Simulation summary

Task: estimate the TASK result for CdAgLaAs2 (P3m1, no. 156).
Answer: effective mass of electrons 0.25 mₑ

Q: What does r2SCAN give for TiV2MoO6 (R3) (remark: doubtful)?
A: The lowest optical phonon frequency at Γ (imaginary shown as negative) is 189.5 1/cm.

Task: estimate the rVV10 result for Hf2ZrS2Se4 (P-3m1, no. 164).
Answer: ΔEf -1.43 eV/atom

Q: What does PBEsol give for GeC (R-3m) (-0.5% biaxial strain in the (0001) plane)?
A: The volume is 12.1 Å³ per atom.

Q: What does PBEsol give for AuV (P4/mmm, no. 123)?
A: The stiffness matrix element C13 is 173.8 GPa, the stiffness matrix element C33 is 271.2 GPa, the stiffness matrix element C44 is 120.3 GPa, the orientationally averaged unscreened plasma frequency is 5.822 eV, the ħω_p,ab is 6.182 eV and the intraband plasma energy for polarisation parallel to the c axis is 5.023 eV.

Task: estimate the HSE06 result for NiMoTiHf (P4mm, no. 99).
Answer: density of states within about 0.2 eV of the Fermi energy 0.639 states/eV per atom and average electron speed at the Fermi level 4.392 10⁵ m/s

Q: What does LDA give for Hg3Cd2MgTe6 (P3m1, no. 156)?
A: The theoretical bandgap is 0.00 eV.

Task: estimate the r2SCAN result for ZrMg2Ga (I4/mmm).
Answer: calculated density 4.245 g/cm^3, ⟨dNN⟩ 2.854 angstrom, a-axis lattice constant 4.036 angstrom, length of lattice vector c 10.06 angstrom and avg. NN distance at the Mg site (12 neighbors) 3.101 angstrom

Q: What does r2SCAN give for BiAgBaTe3 (P2_1/m, no. 11) (remark: without LO-TO splitting)?
A: The highest phonon wavenumber at q = 0 (without LO–TO splitting) is 123 1/cm.

Q: What does r2SCAN give for W2PtIr (Amm2) (on the lattice of W2PtAg) (remark: doubtful: the k-mesh, or the interpolation on it, may be too coarse)?
A: The room-temperature resistivity is 92.0 uOhm cm.

Task: estimate the HSE06 result for Be2Mg2STe3 (Pmm2) (remark: without LO-TO splitting).
Answer: highest phonon wavenumber at q = 0 (without LO–TO splitting) 509 1/cm

Q: What does PBEsol give for NbTi5C2N4 (Amm2, no. 38) (remark: without LO-TO splitting)?
A: The highest phonon wavenumber at q = 0 (without LO–TO splitting) is 805 1/cm.

Q: What does r2SCAN+D3(BJ)-ATM give for TaLaBa2O6 (R-3, no. 148) (remark: without LO-TO splitting)?
A: The highest phonon wavenumber at q = 0 (without LO–TO splitting) is 790 1/cm.

Q: What does r2SCAN give for Zn5MgO6 (C222, no. 21)?
A: The lowest optical phonon frequency at Γ (imaginary shown as negative) is 118.4 1/cm, the average κL at 300 K is 30.49 W m⁻¹ K⁻¹ and the isotopically pure lattice thermal conductivity κ_pure at 300 K, averaged over x, y and z is 32.86 W m⁻¹ K⁻¹.

Task: estimate the LDA result for AlScPAs (R3m, no. 160) (+1% isotropic strain within the (11-20) plane).
Answer: theoretical bandgap 0.75 eV

Task: estimate the HSE06+BSE result for BeSrPH (P3m1, no. 156) (in the unit cell of CaBePH).
Answer: index of refraction n at a wavelength of 589 nm accounting for electron-hole attraction 3.240

Task: estimate the PET-MAD-S 1.6 (machine-learned potential) result for Nb3Au (Pm-3n) (+0.5% biaxial strain in the (110) plane).
Answer: strain energy per atom 0.381 meV atom⁻¹ and direction-averaged in-plane stress σip (positive for tension) 0.699 GPa

Q: What does revTPSS give for Zr4AsC2S (P-6m2, no. 187)?
A: The ΔEf is -1.34 eV/atom.

Q: What does HSE06 give for Al2BeSiAs4 (I-42m, no. 121)?
A: The theoretical bandgap is 1.84 eV.

Task: estimate the HSE06 result for CaGeTe2 (R-3m, no. 166).
Answer: theoretical smallest valence-to-conduction band gap at the same k-point 2.091 eV and hole conductivity effective mass (directional harmonic mean) 0.915 mₑ

Q: What does r2SCAN give for Al3NiRu2 (P4/mmm, no. 123)?
A: The density of states within about 0.2 eV of the Fermi energy is 0.527 states/eV per atom.

Q: What does PET-MAD-S 1.6 (machine-learned potential) give for CsFrAt2 (P4/mmm, no. 123) (+0.8% isotropic strain within the (001) plane)?
A: The strain energy per atom is 0.352 meV atom⁻¹ and the direction-averaged in-plane stress σip (positive for tension) is 0.122 GPa.

Q: What does BEEF-vdW give for Rb2AuCuSe2 (C2/m)?
A: The volume is 36.9 Å³ per atom.

Task: estimate the PBEsol result for NbLaO4 (F-43m, no. 216).
Answer: static εr 5.0
Experiment gives NbLaO4 (phase not stated) a static permittivity of 19.3 (ceramic, sintered at 1250 C).

Task: estimate the HSE06 result for Mn2YbSb2 (P-3m1, no. 164).
Answer: largest local magnetic moment (spin contribution) 4.468 μ_B
In experiments on it, the ordered moment is 3.6 μB (trigonal CaAl2Si2-type, for Mn, neutron diffraction).

Task: estimate the HSE06 result for ordered Mg1.5Cd0.5Cu (P4/mmm, no. 123) (remark: doubtful: it relaxed to a cell whose proportions differ from the given one's by over 8%).
Answer: theoretical bandgap 0.00 eV

Task: estimate the PBEsol+SOC result for SnGe3SeTe3 (R3m, no. 160) (remark: doubtful: the gap is so narrow that the bands may be crossed or inverted).
Answer: theoretical bandgap 0.14 eV

Q: What does r2SCAN give for MgGa2SiN4 (I-42m) (-1.5% biaxial strain in the (001) plane)?
A: The strain perpendicular to the (001) plane is 1.836 %.

Task: estimate the vdW-DF2 result for MnP-type VS (-1% isotropic strain within the (001) plane).
Answer: volume 15.0 Å³ per atom
In the lab, unstrained VS (Pnma) shows a volume of 14.11 Å³/atom (diffraction).

Q: What does HSE06 give for CuBaBSe3 (C2/m, no. 12) (pressure: 2 GPa)?
A: The a-axis lattice constant is 11.70 angstrom, the unit-cell parameter b is 6.831 angstrom, the length of lattice vector c is 7.985 angstrom, the calculated density is 5.229 g/cm^3, the ⟨dNN⟩ is 2.223 angstrom and the shortest bond length from Ba to its first coordination sphere is 3.274 angstrom.

Q: What does r2SCAN give for InZnAsTe (R3m, no. 160)?
A: The volume is 28.6 Å³ per atom.

Task: estimate the HSE06 result for CuAgY (I4mm, no. 107).
Answer: volume 19.9 Å³ per atom